## As4 Pb1 S8 in F-43m, no. 216, at 4.5 gigapascals
r2SCAN meta-GGA results
mean atomic volume: 22.1 Å^3/atom

## F3 H1 Li4 in Pm-3m, no. 221, +0.75% axial strain in the [111] direction
PET-MAD-S 1.6+D3(BJ) (machine-learned potential) results
mean atomic volume: 7.8 Å^3/atom

## C$_{18}$H$_{10}$F$_{6}$ in P-1, no. 2, at 6 gigapascals
HSE06+D3 results
mean atomic volume: 8.2 Å^3/atom
experiment: C18H10F6 (P-1) at ambient pressure: volume 10.45 Å³/atom (183 K, diffraction)

## Cd1 Mn1 Se2 in Cm, no. 8
PET-OMat-S (machine-learned potential) results
mean atomic volume: 27.8 Å^3/atom

## Cs1 I3 In1 in R-3, no. 148
MS0 results
mean atomic volume: 45.9 Å^3/atom

## ordered Sb$_{2}$S$_{0.5}$Se$_{1.5}$Te in R3m, no. 160, under biaxial strain of -3% in the (0001) plane
HSE06+D3 results
mean atomic volume: 27.3 Å^3/atom

## CaLaY2Te4 in P2/m, -0.8% uniaxial strain along [001]
GGA-PBEsol results
mean atomic volume: 29.8 Å^3/atom

## Ru2SiGe in P21
r2SCAN meta-GGA results
mean atomic volume: 13.7 Å^3/atom